Computed values

* ThIn (Cmcm): PBEsol volume 27.4 Å³/atom; vs experiment: ThIn (Pbcm): volume 29.22 Å³/atom (diffraction)